crystal & space group & theory & result & measured \\
\hline
Al2BiAs & I-42d & hybrid DFT (HSE06) & theoretical minimum vertical gap between the valence and conduction bands 1.40 eV & - \\
LiYS2 & R-3m & hybrid DFT (HSE06) & theoretical minimum vertical gap between the valence and conduction bands 3.98 eV & - \\
hexagonal CaSrP$_{2}$ & P$\bar{6}$2m, #189 & hybrid DFT (HSE06) & theoretical minimum vertical gap between the valence and conduction bands 1.82 eV & - \\
scheelite ZrGeO$_{4}$ & - & hybrid DFT (HSE06) & theoretical minimum vertical gap between the valence and conduction bands 5.93 eV & - \\
tetragonal MgSrBaTeO$_{6}$ & P4/nmm, #129 & hybrid DFT (HSE06) & theoretical minimum vertical gap between the valence and conduction bands 4.19 eV & - \\
triclinic SrKP$_{3}$O$_{9}$ & P$\bar{1}$, #2 & hybrid DFT (HSE06) & theoretical minimum vertical gap between the valence and conduction bands 7.52 eV & - \\
rhombohedral Au$_{3}$Rb$_{3}$Sb$_{2}$ & R$\bar{3}$m, #166 & hybrid DFT (HSE06) & theoretical minimum vertical gap between the valence and conduction bands 1.70 eV & - \\
monoclinic V$_{3}$CaO$_{8}$ & C2/m, #12 & hybrid DFT (HSE06) & theoretical minimum vertical gap between the valence and conduction bands 2.65 eV; density 3.31 g/cm3; formation energy with respect to competing phases 18 meV per atom & - \\
double perovskite MoNiBa$_{2}$O$_{6}$ & - & hybrid DFT (HSE06) & theoretical minimum vertical gap between the valence and conduction bands 3.74 eV & - \\
rhombohedral Cs$_{2}$B$_{12}$I$_{12}$ & R$\bar{3}$, #148 & hybrid DFT (HSE06) & theoretical minimum vertical gap between the valence and conduction bands 2.84 eV & - \\
palmierite-type V$_{2}$Pb$_{3}$O$_{8}$ & - & hybrid DFT (HSE06) & theoretical minimum vertical gap between the valence and conduction bands 4.34 eV & - \\
tetragonal WBaO$_{4}$ & - & hybrid DFT (HSE06) & theoretical minimum vertical gap between the valence and conduction bands 6.36 eV; theoretical band gap including spin-orbit coupling 6.27 eV & - \\
monoclinic RbBaSiO$_{4}$H & P2$_{1}$, #4 & hybrid DFT (HSE06) & theoretical minimum vertical gap between the valence and conduction bands 5.56 eV & - \\
CaPbTi2O6 & R3 & hybrid DFT (HSE06) & theoretical minimum vertical gap between the valence and conduction bands 3.67 eV & - \\
tetragonal Na3PS4 & P-421c & hybrid DFT (HSE06) & theoretical minimum vertical gap between the valence and conduction bands 3.32 eV & band gap = 4.05 eV (powder, UV-vis diffuse reflectance) \\
LiPH2Se2 & C2/m & hybrid DFT (HSE06) & theoretical minimum vertical gap between the valence and conduction bands 2.62 eV & - \\